Calculated properties

[HSE06@PBE] zinc-blende gallium(III) arsenide(1 1 0) slab (F-43m), 4.0 Å thick layer: calculated band-gap energy = 2.18 eV; vs lab value: bulk GaAs (zincblende, F-43m): band gap 1.43 eV
[revTPSS] PtPdS2 (I4122) (remark: doubtful: the gap is so narrow that the bands may be crossed or inverted): calculated band-gap energy = 0.05 eV
[HSE06@PBE] aluminum antimonide, (110) thin film, thickness ≈ 9 Å: calculated band-gap energy = 1.25 eV
[PBE] AlZnSrSi2(11-20) slab (P3m1), 4.2 Å thick layer: calculated band-gap energy = 0.00 eV
[PBEsol] tin (Fm-3m): calculated band-gap energy = 0.00 eV; vs lab value: Sn (α, Fd-3m): band gap 0.0 eV (0 K)
[r2SCAN] NaCl-type tin monoselenide(1 1 0) slab, 10.6 Å thick layer: calculated band-gap energy = 0.00 eV; vs lab value: bulk SnSe (Pnma): band gap 0.9 eV (indirect)
[r2SCAN] PbSnBa2O6, (100) thin film, thickness ≈ 9 Å: calculated band-gap energy = 0.87 eV
[PBE] ordered In0.5Ga0.5N (P3m1): calculated band-gap energy = 0.36 eV; vs lab value: In0.5Ga0.5N (alloy, wurtzite, P63mc): band gap 1.75 eV (film, 295 K, optical absorption)